DFT results

[HSE12s] tetragonal YSc2Ni3(110) in No. 123, 4.5 Å film: work function = 2.96 eV
[r2SCAN meta-GGA] monoclinic Sc3FeSi3 in No. 12, Ni replacing Fe (Ni_Fe), 1 in 6: substitution energy = -0.96 eV
[r²SCAN+rVV10] hexagonal YInO3 (yttrium indate) in No. 185, Ni replacing In (Ni_In), 1 in 6: substitution energy = 2.92 eV
[r2SCAN meta-GGA] tetragonal Nb6WRh(100) in No. 139, 6.8 Å film: mean distance to the nearest neighbour = 2.732 Å, distance between the film's outermost nuclei = 4.677 Å, shortest distance between two atoms = 2.631 Å
[r²SCAN+rVV10+SOC] Ta3Nb5C4 in P3m1, Sc substituting for Ta (site 1 of 3), 1 in 12: density of states within about 0.4 eV of the Fermi level = 0.374 states/eV per atom
[HSE06 hybrid DFT] monoclinic Cu2Ge3O8(100) in No. 12, 9.6 Å film (remark: not the ground state): ionization potential = 7.49 eV
[DFT (PBEsol)] cubic CaIrP(001) in No. 198, 12.3 Å film: surface energy = 1.51 J/m²
[DFT (PBEsol)] tetragonal BeCd4S5 in No. 82: mean electron effective mass = 0.16 electron masses
[DFT (PBEsol)] monoclinic TiV4Cr(010) in No. 12, 8.3 Å film: work function = 4.67 eV
[PBEsol+D3(BJ)] tetragonal In2AlAsSb2(100) in No. 119, 6.6 Å film: ionization potential = 4.66 eV
[r2SCAN meta-GGA] tetragonal Pd6AuAg in No. 123, neutral Ag on the Au site (Ag_Au), 32-atom cell, from the pure elements: formation energy = 0.09 eV
[DFT-LDA] tetragonal Co4NiSi5 in No. 83: density of states within about 0.4 eV of the Fermi level = 0.598 states/eV per atom, spin polarisation near the Fermi level = -4.34 %, largest spin moment on one atom = 0.143 μB
[HSE06 hybrid DFT] orthorhombic Cs2TlSb(100) in No. 44, 9.2 Å film: calculated smallest direct gap = 1.142 eV
[r2SCAN meta-GGA] tetragonal Mn2ZnGa in No. 123, Sn replacing Ga (Sn_Ga), 1 in 8: substitution energy = 0.69 eV
[HSE06 hybrid DFT] Ni3Ge in I4/mmm, (100) surface, 5.4 Å film: density of states within about 0.2 eV of the Fermi level = 0.388 states/eV per atom
[MACE-MPA-0 (machine-learned potential)] tetragonal Pt2CuAl3 in No. 115, Cd replacing Al (Cd_Al) (next to 4 Pt), 1 in 12: substitution energy = 1.32 eV
[DSH] ferroelectric orthorhombic zirconium oxide, Ca replacing Zr (Ca_Zr), 12.5% Ca: calculated widest gap near the Fermi level = 3.122 eV, calculated gap between filled and empty levels = 2.055 eV, net spin moment of the cell = 2 μB, largest spin moment on one atom = 0.719 μB [observed: undoped ZrO2 (phase not stated): band gap 5.8 eV]
[r²SCAN+SOC] monoclinic W5Si3 (pentatungsten trisilicide) in No. 15, Re replacing W (Re_W) (6-fold site), 1 in 20 (remark: doubtful: it includes the strain energy of another functional's geometry): substitution energy = 0.09 eV
[rVV10] orthorhombic NbW2MoS8 in No. 44, neutral S-site vacancy (V_S) (site 3 of 4), 24-atom cell, from the pure elements: formation energy = 3.46 eV
[DFT (PBEsol)] rhombohedral BaNiF6 (barium hexafluoronickelate(IV)) in No. 166, (11-20) face, 3.7 Å film: surface energy = 0.25 J/m²
[DFT (PBEsol)] Ti3Se in I-4: lowest optical phonon at the zone centre (negative if imaginary) = 92.42 cm⁻¹
[r2SCAN meta-GGA] orthorhombic ScTeSe in No. 63: density of states within about 0.4 eV of the Fermi level = 0.232 states/eV per atom
[DFT (PBEsol)] 2H delafossite silver aluminium oxide, Mo replacing Ag (Mo_Ag), 1 in 8 (remark: doubtful: the moment doesn't fit the electron count, so bands are partly filled on this k-mesh): net spin moment of the cell = 4.04 μB, largest spin moment on one atom = 2.062 μB
[DFT (PBEsol)] rhombohedral HfSnS2 in No. 166: volume = 22.7 Å³ per atom
[DFT (PBEsol)] orthorhombic RbLiAg2Br4 in No. 23, Zn replacing Ag (Zn_Ag), 1 in 8: net spin moment of the cell = 0.996 μB, largest spin moment on one atom = 0.199 μB
[r2SCAN meta-GGA] trigonal HfZr2SnSe8 in No. 164: calculated widest gap near the Fermi level = 0.638 eV, calculated gap between filled and empty levels = 0.638 eV
[MS1] beta-Ti3Au, Zn replacing Ti (Zn_Ti), 1 in 24 (remark: doubtful: the average over energy may be far from the value at the Fermi level itself, and can even change the other way): density of states within about 0.4 eV of the Fermi level = 1.013 states/eV per atom
[PBEsol+DMFT] rhombohedral LaCuO3, Ta replacing Cu (Ta_Cu), 1 in 8: largest lasting moment of a d shell in the paramagnet = 0.536 μB, largest instantaneous moment of a d shell = 1.015 μB
[r2SCAN meta-GGA] orthorhombic TaMo5Pt10 in No. 71: volume = 15.4 Å³ per atom
[mBEEF] tetragonal CdHg2ZnS4 in No. 121 (remark: doubtful: it includes the strain energy of another functional's geometry): formation energy = -0.48 eV per atom
[PET-OMAD-S (machine-learned potential)] wurtzite AlAs in P63mc: volume = 22.9 Å³ per atom [observed: AlAs (F-43m): volume 22.67 Å³/atom (diffraction)]
[HSE06 hybrid DFT] NaLiZnTe2 in P3m1, (11-20) surface, 11.0 Å film: surface energy = 0.26 J/m²